DFT results

compound, symmetry, system, theory, remark, result, expt.
ilmenite CdTiO3, -, -, SevenNet-0 (machine-learned potential), -, mean atomic volume 12 A^3/atom, volume = 11.85 Å³/atom (diffraction)
Ca2SnPI3, "P4/mmm, tetragonal", -, PET-OMat-S (machine-learned potential), -, G_VRH 16.66 GPa; modulus of elasticity (Hill average) 42.61 GPa; single-crystal elastic constant C11 72.38 GPa; single-crystal elastic constant C12 9.15 GPa; single-crystal elastic constant C13 13.99 GPa; single-crystal elastic constant C33 69.67 GPa, -
YGaN2, "R-3m, rhombohedral", -, PBE, without LO-TO splitting, highest Γ-point phonon frequency 565 cm-1, -
Hf2ZrVSe8, "P-3m1, trigonal", "(0001) biaxial strain, ε = -1%", PBE+D3(BJ), -, mean atomic volume 23 A^3/atom, -
CuI, -, atomically thin sheet, SCAN, -, theoretical bandgap 2.5 eV, -
NdOI, "P4/nmm, tetragonal", -, r2SCAN, -, maximum spin magnetic moment on a single atom 2.677 Bohr magnetons, -
RhGe, Pnma, +2.4% uniaxial strain along [100], PET-OMAD-S (machine-learned potential), -, strain-induced change in total energy 4.084 meV atom⁻¹; uniaxial stress (tension positive) 3.729 GPa, -
GdNi9Zn2, "R-3m, rhombohedral", -, PBE+U, -, mean atomic volume 13 A^3/atom, -